GaAlNSb in P3m1 | PBEsol | volume: 17.9 Å³ per atom
ordered PbS0.5Se0.5 in R-3m, #166 | PBEsol | volume: 27.0 Å³ per atom
ordered Mg0.5Cd0.5SnO3 in R3, #146 | PBE | volume: 12.6 Å³ per atom
LiBiO3 in R3c, #161, pressurized to 12 GPa | PET-OMat-S (machine-learned potential) | volume: 10.9 Å³ per atom
trigonal Te in P3121, #152, biaxially strained by +1.5% in the (10-10) plane | PBE+D3(BJ) | volume: 32.5 Å³ per atom [lab value: unstrained Te (P3121): volume = 33.94 Å³/atom (diffraction)]
MnGa4 in Im-3m, -3% uniaxial strain along [111] | PBE | volume: 17.4 Å³ per atom
L12 Pt3Sn in Pm-3m | revPBE | volume: 16.9 Å³ per atom [lab value: volume = 16.00 Å³/atom (diffraction)]
ordered InCl0.5I0.5 in Amm2, #38 | rev-vdW-DF2 | volume: 33.7 Å³ per atom
V2O2Te in I41md, #109, pressurized to 10 GPa | PBEsol | volume: 12.8 Å³ per atom
Ta2WMo2 in Fmmm, #69 | EAM (force field) | volume: 16.5 Å³ per atom
Ca3LaTaAl3O12 in Amm2, #38 | PBEsol | volume: 11.0 Å³ per atom
ordered Ge1.5Si1.5N4 in Cc, #9, biaxially strained by -0.75% in the (001) plane | MACE-MPA-0 (machine-learned potential) | volume: 11.6 Å³ per atom